First-principles data

formula	space group	system	functional	remark	result	observed
gold silicide Au$_{3}$Si	Pmm2	-	HSE	-	heat of formation 0.18 eV per atom	-
Hf-Pd-Zn compound HfPd$_{5}$Zn	P4/mmm	in the NbPd$_{5}$Zn lattice	SG4	-	DOS near E$_{F}$ (about ±0.2 eV) 0.553 states/eV per atom	-
RbCdIrI$_{3}$BrCl$_{2}$	P1	-	PET-MAD-S 1.6 (machine-learned potential)	-	heat of formation -1.04 eV per atom	-
MgAgInSn	P3m1	-	optB86b-vdW	-	DOS near E$_{F}$ (about ±0.2 eV) 0.313 states/eV per atom; Fermi velocity averaged over the Fermi surface 9.257 10⁵ m/s	-
titanium nitride Ti$_{6}$N	P$\bar{3}$1m	biaxially strained by +0.5% in the (0001) plane	PBEsol+DMFT	-	largest paramagnetic-state d-shell local moment at long times 0.120 Bohr magnetons; maximum instantaneous local moment of a d shell 1.634 Bohr magnetons; quasiparticle mass enhancement factor m*/m$_{b}$ 1.236	-
Heusler NbCo2Al	Fm-3m	-0.8% biaxial strain in the (001) plane	r²SCAN	-	lowest zone-centre optic mode frequency (negative when imaginary) 224.4 1/cm	-
Cd$_{4}$S$_{2}$SeTe	P4mm	-	DFT-LDA	-	lowest zone-centre optic mode frequency (negative when imaginary) 31.63 1/cm	-
NaLi2BiBr6	R-3	-	r2SCAN+D3(BJ)-ATM	-	calculated direct gap E$_{g}$,dir 3.946 eV	-
tungsten titanium carbide W$_{3}$TiC$_{4}$	Pmm2	-	r²SCAN	-	DOS near E$_{F}$ (about ±0.2 eV) 0.524 states/eV per atom	-
MgSO$_{4}$	Pmn2$_{1}$	-	PET-MAD-S 1.6+D3(BJ) (machine-learned potential)	-	V/N 10.5 Å3/atom	MgSO4 (Pnma): volume 11.35 Å³/atom (diffraction)
barium indium lead oxide BaIn$_{2}$PbO$_{6}$	R$\bar{3}$	-	HISS	-	calculated direct gap E$_{g}$,dir 4.252 eV; VRH shear modulus G 43.28 GPa; Young's modulus (Voigt–Reuss–Hill average) 112.7 GPa; second-order elastic constant C$_{11}$ 220.7 GPa; second-order elastic constant C$_{12}$ 87.98 GPa; second-order elastic constant C$_{13}$ 38.74 GPa	-
Rb$_{3}$LuBr$_{5}$Cl	P1	-	r²SCAN	-	average high-frequency dielectric constant 2.592; polarization-averaged long-wavelength refractive index 1.610	-
silver indium tin antimonide Ag$_{2}$InSnSb$_{2}$	R3m	-	r²SCAN	without LO-TO splitting	highest phonon wavenumber at q = 0 (without LO–TO splitting) 133 1/cm	-
titanium zirconium vanadium nitride TiZrV$_{2}$N$_{4}$	P3m1	in the TiNbV$_{2}$N$_{4}$ lattice	TPSS	-	calculated band gap 0.00 eV	-
iron gallium carbide Fe$_{2}$GaC	C2/m	-	PBEsol+SOC	not the ground state	total magnetic moment per atom 0.51 μ_B/atom	-
alpha-GeTe	-	-	PET-OMAD-S (machine-learned potential)	-	bulk modulus B$_{0}$ 40 GPa	bulk modulus 49.9 GPa